DFT results

- rhombohedral ordered In<sub>0.5</sub>Al<sub>0.5</sub>As<sub>0.5</sub>Sb<sub>0.5</sub> (space group R3m, No. 160), (11-20) surface plane, 8.8 Å film: GGA-PBE conduction band minimum below the vacuum level 3.99 eV
- hcp ruthenium (space group P6<sub>3</sub>/mmc, No. 194), (10-10) surface plane, 9.3 Å film: GGA-PBE DOS within ~0.2 eV of E<sub>F</sub> 1.325 states/eV per atom
- ε-tantalum nitride (space group P-62m, No. 189), (10-10) surface plane, 12.1 Å film: revPBE (remark: doubtful: it includes the strain energy of another functional's geometry) surface energy 2.52 J/m^2
- tetragonal InHF<sub>2</sub> (space group P4/mmm, No. 123), O<sub>F</sub>, 6.25% O: GGA-PBE total magnetic moment per cell 0.999 μ_B
- wurtzite magnesium oxide (space group P6<sub>3</sub>mc, No. 186), (10-10) surface plane, 17.2 Å film: GGA-PBEsol surface energy 1.41 J/m^2; vs experiment: MgO (phase not stated): surface energy 1.2 J/m² (single crystal, 77 K, approximate mean effective surface energy to initiate cleavage, pre-cracked and tested at -196 C, double-cantilever beam cleavage)
- orthorhombic ordered Ga<sub>0.8</sub>Al<sub>0.2</sub>Sb (space group Imm2, No. 44), (100) surface plane, 8.7 Å film: r²SCAN conduction band minimum below the vacuum level 3.93 eV
- NbP (space group Fdd2), under +0.75% of biaxial strain in the (110) plane: r²SCAN computed energy of the lowest unoccupied state relative to the highest occupied state 0.000 eV
- trigonal SnPtSe<sub>4</sub> (space group P-3m1, No. 164), Sn<sub>Se</sub><sup>0</sup> (next to 3 Sn), 24-atom cell, from the pure elements: rev-vdW-DF2 (remark: doubtful: it includes the strain energy of another functional's geometry) E<sub>f</sub> 0.91 eV
- Hf3ZrC2N2 (space group Pmm2), neutral Hf vacancy (site 2 of 3), 32-atom cell, from the pure elements: vdW-DF-cx (remark: doubtful: it includes the strain energy of another functional's geometry) E<sub>f</sub> 5.57 eV
- trigonal ScGe<sub>2</sub>SbTe<sub>5</sub> (space group P3m1, No. 156): revPBE computed largest eigenvalue gap in the neighborhood of the Fermi level 0.417 eV, computed energy of the lowest unoccupied state relative to the highest occupied state 0.417 eV
- MnP-type platinum silicide, (010) surface plane, 7.2 Å film: GGA-PBEsol surface energy 1.71 J/m^2
- trigonal tellurium, F<sub>i</sub><sup>0</sup>, 27-atom cell, from the pure elements: LDA (remark: doubtful: it includes the strain energy of another functional's geometry) E<sub>f</sub> -1.97 eV
- orthorhombic Ti<sub>5</sub>NiBSi<sub>2</sub> (space group Amm2, No. 38): MACE-MPA-0 (machine-learned potential) volume per atom 13.8 Å^3/atom
- fcc iron, (110) surface plane, 4.9 Å film: SevenNet-0 (machine-learned potential) surface energy 1.89 J/m^2; vs experiment: Fe (γ, Fm-3m): mean surface energy 2.1 J/m² (polycrystal)
- ZnAl (space group R-3m), (11-20) surface, 4.3 Å film: WC (remark: doubtful: the k-mesh, or the interpolation on it, may be too coarse) DOS within ~0.2 eV of E<sub>F</sub> 0.426 states/eV per atom
- tetragonal Mo<sub>3</sub>B<sub>2</sub> (space group P4/mbm, No. 127), (100) surface plane, 12.0 Å film: LDA DOS within ~0.2 eV of E<sub>F</sub> 0.563 states/eV per atom
- orthorhombic ordered CdS<sub>0.5</sub>Se<sub>0.5</sub> (space group Pmn2<sub>1</sub>, No. 31), (100) surface plane, 6.2 Å film: HSE06@PBE computed E<sub>g</sub> (direct) 2.807 eV
- cubic palladium diselenide (PdSe<sub>2</sub>) (space group Pa-3, No. 205), (010) surface plane, 9.4 Å film: PET-OMat-S (machine-learned potential) surface energy 0.20 J/m^2
- Hf3ZrN4 (space group P4/mmm), Mo substituting for Zr, 1 in 4: GGA-PBE DOS within ~0.4 eV of E<sub>F</sub> 0.324 states/eV per atom
- orthorhombic Hf<sub>2</sub>NbN<sub>3</sub> (space group Immm, No. 71), (001) surface plane, 19.0 Å film: rVV10 DOS within ~0.2 eV of E<sub>F</sub> 0.417 states/eV per atom
- rhombohedral TiHfCN (space group R3m, No. 160), (11-20) surface plane, 6.3 Å film: r2SCAN+SOC (remark: doubtful: it includes the strain energy of another functional's geometry) surface energy 3.30 J/m^2
- Ga2O3, (100) film, about 12 Å thick, with Al for the outermost Ga: PBEsol+D3(BJ) conduction band minimum below the vacuum level 4.25 eV
- hexagonal diamond Si (space group P63/mmc): PET-OMAD-S (machine-learned potential) volume per atom 20.0 Å^3/atom; vs experiment: Si (Fd-3m): volume 20.02 Å³/atom (298 K, diffraction)
- InGa2As3 (space group I-4m2), (100) surface, 10.4 Å film: rVV10 E<sub>vac</sub> − E<sub>VBM</sub> 4.89 eV